Simulation summary

| formula | space group | system | method | remark | m_h* (harmonic average over directions) [m₀] | lab value |
|---|---|---|---|---|---|---|
| LiCN | Pnma, no. 62 | shear strain of +3.6% between the [001] and [010] directions | GGA-PBEsol | doubtful: two programs disagree under PBEsol | 6.210 | - |
| tetragonal CsPbBr₃ | - | - | TASK | - | 0.282 | CsPbBr3 (Pnma): hole mass = 0.26 m_e (angle-resolved photoelectron spectroscopy) |
| HfZr2S3Se3 | Cm | +1.6% biaxial strain in the (001) plane, other dimensions held | r2SCAN+rVV10 | - | 0.755 | - |
| Pb2OPo | P4/nmm | - | mBJ | - | 0.236 | - |